Calculated properties

ordered Si2.5Sn0.5C2 (R3m), pressure: 5 GPa
functional: DFT-PBEsol
a-axis lattice constant: 3.268 Å
c lattice constant: 42.83 Å
mass density: 3.863 g/cc
mean nearest-neighbour distance: 1.890 Å
min. Sn–1NN distance: 2.100 Å
maximum distance from Sn to its first-shell neighbors: 2.100 Å

Na8IrPtO8 (P4/m)
functional: DFT-PBEsol
volume per atom: 13.2 Å³ per atom

pentatungsten trisilicide (W5Si3) (I4/mcm)
functional: MS2
density of states within about 0.4 eV of the Fermi energy: 0.549 states/eV per atom

molybdenum mononitride (MoN) (F-43m)
functional: DFT (LDA)
volume per atom: 12.1 Å³ per atom
experimental value: MoN (P63mc): volume = 10.01 Å³/atom (diffraction)

ordered Sn0.25Si0.75 (P3), at the lattice parameters of GeSi3
functional: HSE06@PBE
calculated band gap Eg: 0.60 eV

Ti4C3 (R-3m)
functional: DFT-PBEsol
density of states within about 0.2 eV of the Fermi energy: 0.747 states/eV per atom

ZnAl6SnN8 (Pm), -4.5% uniaxial strain along [010], other dimensions held
functional: HSE06@PBE
calculated smallest valence-to-conduction band gap at the same k-point: 3.557 eV

Hf3Ge (Pm-3n)
functional: DFT-r2SCAN
calculated band gap Eg: 0.00 eV
experimental value: Hf3Ge (P42/n): band gap = 0 eV (metallic, no gap)

MgNi3O4 (R-3m), pressure: 1.5 GPa
functional: MACE-MPA-0 (machine-learned potential)
volume per atom: 9.6 Å³ per atom

FeB-type hafnium monosilicide, [001]–[010] shear strain: +4.5%
functional: DFT-PBE
density of states within about 0.2 eV of the Fermi energy: 0.221 states/eV per atom

Ba2ZrTiO6 (Fm-3m)
functional: DFT-PBE
Voigt–Reuss–Hill shear modulus: 97.27 GPa
VRH Young's modulus: 241.8 GPa
c11: 285.8 GPa
c12: 91.98 GPa
c44: 97.51 GPa

SnZnTiTe4 (R3m)
functional: rVV10
heat of formation: -0.36 eV/atom

KLaZr2O6 (I-42m)
functional: MACE-MPA-0 (machine-learned potential)
volume per atom: 14.3 Å³ per atom

ScTi3C4 (Cmmm)
functional: DFT-PBEsol
calculated band gap Eg: 0.00 eV

ditantalum pentoxide (Ta2O5) (Pmm2)
functional: DFT (LDA)
directional harmonic mean hole mass ⟨1/mh*⟩⁻¹: 1.847 m₀

InGaAl2P4 (R3m)
functional: DFT-PBEsol
calculated band gap Eg: 1.12 eV

gamma-lithium beryllium silicate, -0.5% (001) biaxial strain
functional: PBE0@PBE
calculated smallest valence-to-conduction band gap at the same k-point: 8.396 eV

epsilon-iron monosilicide, uniaxial strain ∥ [111]: -4.5%
functional: DFT-PBEsol
elastic strain energy: 29.74 meV atom⁻¹
σ_uniaxial (tensile > 0): -20.05 GPa

ordered Sn0.2Si0.3Ge0.5 (Imm2), uniaxial strain ∥ [010]: +3%
functional: DFT-PBEsol
volume per atom: 24.3 Å³ per atom

MgVAsO6 (Cm), -0.75% uniaxial strain along [001]
functional: DFT-r2SCAN
maximum distance from As to its first-shell neighbors: 1.869 Å
average Poisson strain: 0.177 %

CaZn3Te4 (Amm2)
functional: HSE06@PBE
calculated smallest valence-to-conduction band gap at the same k-point: 1.812 eV

Hg2Fe2OF6 (Fd-3m)
functional: PBE+U
total magnetic moment per atom: 0.00 μB/atom

WReSe4 (Cm), -0.8% (100) biaxial strain
functional: PBE+D3(BJ)
density of states within about 0.2 eV of the Fermi energy: 0.370 states/eV per atom
elastic strain energy: 1.367 meV atom⁻¹
mean biaxial stress (tension positive): -1.419 GPa

HfTiO4 (Pmmm), +2.25% shear strain between [001] and [100]
functional: DFT-r2SCAN
elastic strain energy: 1.991 meV atom⁻¹
tangential stress: 2.466 GPa

ordered Mg0.2Zn0.8S (I-4)
functional: DFT-PBEsol
heat of formation: -0.93 eV/atom

CuHgSBr (Pmma), (100) plane strained biaxially by +3%, remaining dimensions unchanged
functional: DFT-PBE
effective mass of electrons: 0.28 m₀

CuAgCl2 (P4/mmm)
functional: MACE-MPA-0+D3(BJ) (machine-learned potential)
bulk modulus: 55 GPa

Bi2ScAlO6 (P4/mmm)
functional: DFT-PBEsol
remark: doubtful
directional harmonic mean hole mass ⟨1/mh*⟩⁻¹: 1.422 m₀

moganite (silicon(IV) oxide) (C2/c), uniaxial strain ∥ [001]: +2%
functional: HSE06@PBE
calculated smallest valence-to-conduction band gap at the same k-point: 7.923 eV
experimental value: unstrained SiO2 (P42/mnm): optical gap = 8.75 eV (single crystal, 290 K, optical absorption threshold)

Cu2InGaO4 (P-3m1), -1.2% (0001) biaxial strain
functional: MACE-MPA-0 (machine-learned potential)
elastic strain energy: 2.512 meV atom⁻¹
mean biaxial stress (tension positive): -2.603 GPa

Ba6AgIn (P-6m2)
functional: DFT-PBEsol
lowest ω_opt(Γ) (< 0 if imaginary): -43.92 cm-1

AgCu5Sn2 (Pm), (001) plane strained biaxially by +1%, remaining dimensions unchanged
functional: SevenNet-0 (machine-learned potential)
elastic strain energy: 2.151 meV atom⁻¹
mean biaxial stress (tension positive): 2.189 GPa